Calculated properties

1. magnesium mercury zinc telluride (MgHg2Zn3Te6) (space group Pmm2): HSE06 calculated lowest direct band-gap energy E_dir 1.313 eV, reciprocal of the direction-averaged inverse hole effective mass 0.246 mₑ
2. lanthanum silver sulfide (La5AgS8) (space group I-4), under biaxial strain of +0.8% in the (100) plane: HSE06 calculated lowest direct band-gap energy E_dir 2.791 eV, strain energy Es 0.670 meV per atom, avg. in-plane stress (+ = tension) 0.901 GPa
3. scheelite-type YVO4 (space group I41/a), at 6 GPa: vdW-DF calculated lowest direct band-gap energy E_dir 2.949 eV; vs experiment: YVO4 (I41/amd) at ambient pressure: band gap = 3.5 eV (host of activated phosphor)
4. C2N2S2Se (space group Pnma), under biaxial strain of +1.2% in the (001) plane: HSE06+D3(BJ) calculated lowest direct band-gap energy E_dir 3.478 eV
5. Ca2TeSO8 (space group P-4m2): HSE06 calculated lowest direct band-gap energy E_dir 5.155 eV
6. Cu6V2S4TeSe3 (space group Cm), under biaxial strain of +1% in the (001) plane: HSE06 calculated lowest direct band-gap energy E_dir 1.805 eV
7. Li4NiPtSe4 (space group Cm): HSE06 calculated lowest direct band-gap energy E_dir 2.286 eV
8. ordered In0.5Al0.5N (space group P3m1): HSE06@PBE calculated lowest direct band-gap energy E_dir 1.698 eV; vs experiment: In0.5Al0.5N (alloy, wurtzite, P63mc): optical gap = 2.56 eV (film, sputtered on sapphire, degenerate n-type 10^20-10^21 cm-3, Burstein-Moss shifted)
9. CaMgPH (space group R-3m): DD-PBE0 calculated lowest direct band-gap energy E_dir 3.204 eV
10. titanium tin oxide (Ti3SnO8) (space group P2), -0.75% [100] uniaxial strain: GFN1-xTB (tight binding) calculated lowest direct band-gap energy E_dir 1.949 eV
11. ordered AlI0.5Br0.5 (space group C2/m), using the Ga2IBr cell parameters: GW (G₀W₀@PBEsol) calculated lowest direct band-gap energy E_dir 1.514 eV
12. Cd6STe5 (space group P3m1): r2SCAN calculated lowest direct band-gap energy E_dir 0.802 eV
13. C15H10O2 (space group P-1), external pressure of 1 GPa: rVV10 calculated lowest direct band-gap energy E_dir 1.604 eV
14. zirconium tin sulfide (ZrSnS4) (space group Imm2), using the ZrSnSe4 cell parameters: r²SCAN+rVV10 calculated lowest direct band-gap energy E_dir 1.573 eV
15. Cd2Zn2Se3Te (space group C2), under biaxial strain of -0.5% in the (001) plane: evGW0@r²SCAN calculated lowest direct band-gap energy E_dir 1.851 eV
16. scandium zirconium tantalum oxide (ScZrTaO6) (space group P4_2nm), +0.75% shear deformation between [001] and [110]: DD-RSH-CAM calculated lowest direct band-gap energy E_dir 5.986 eV
17. Ca2AsH (space group P4/nmm), using the Ca2SbH cell parameters: HSE06 calculated lowest direct band-gap energy E_dir 2.390 eV, GH 17.83 GPa, E_VRH 44.12 GPa, C11 41.72 GPa, C12 31.12 GPa, C13 8.85 GPa
18. C26H26I2N2S3 (space group P-1): HSE06+D3(BJ) calculated lowest direct band-gap energy E_dir 1.520 eV
19. Te (space group R-3): HSE06 calculated lowest direct band-gap energy E_dir 1.528 eV; vs experiment: Te (P3121): band gap = 0.33 eV (0 K)
20. LiAuH2S2 (space group Pm): GW (G₀W₀@PBE) calculated lowest direct band-gap energy E_dir 1.644 eV
21. SbAlCl6 (space group C2/m): r²SCAN+D3(BJ) calculated lowest direct band-gap energy E_dir 3.919 eV
22. GeClBr (space group C2/m), external pressure of 2 GPa: LDA calculated lowest direct band-gap energy E_dir 2.101 eV
23. H2TeNF5 (space group P2_1), external pressure of 1.5 GPa: HSE06+D3(BJ) calculated lowest direct band-gap energy E_dir 4.248 eV
24. MgZn5Se2Te4 (space group P3m1), +2.25% uniaxial strain along [1-100]: M06-SX calculated lowest direct band-gap energy E_dir 1.687 eV
25. Zr3PtS2Se6 (space group P2/m): r²SCAN+D3(BJ) calculated lowest direct band-gap energy E_dir 0.484 eV
26. ScIn5B2N8 (space group P3m1): r²SCANh calculated lowest direct band-gap energy E_dir 1.145 eV
27. indium gallium aluminum arsenide (InGa3Al4As8) (space group C2), external pressure of 3 GPa: HSE06 calculated lowest direct band-gap energy E_dir 1.782 eV, reciprocal of the direction-averaged inverse hole effective mass 0.215 mₑ
28. cubic BaZrO3 (space group Pm-3m), under biaxial strain of -3% in the (110) plane: GLLB-SC calculated lowest direct band-gap energy E_dir 6.098 eV; vs experiment: unstrained BaZrO3 (cubic perovskite, Pm-3m): smallest direct gap = 4.89 eV (UV-visible transmittance)
29. magnesium niobium oxide (Mg3Nb2O8) (space group C2/m), -3% [100] uniaxial strain: HSE06 calculated lowest direct band-gap energy E_dir 6.070 eV, optical transition energy (median) 10.03 eV
30. NaLiTa2S4 (space group P-3m1): HSE06 calculated lowest direct band-gap energy E_dir 2.057 eV, reciprocal of the direction-averaged inverse hole effective mass 0.533 mₑ, GH 61.73 GPa, E_VRH 151.0 GPa, C11 209.3 GPa, C12 54.02 GPa
31. lead tin cadmium telluride (Pb3SnCd2Te6) (space group P3m1): HSE06 (remark: doubtful) calculated lowest direct band-gap energy E_dir 0.984 eV
32. Pb4SnSTe4 (space group I4mm): PBEsol (remark: doubtful: the gap is so narrow that the bands may be crossed or inverted) calculated lowest direct band-gap energy E_dir 0.065 eV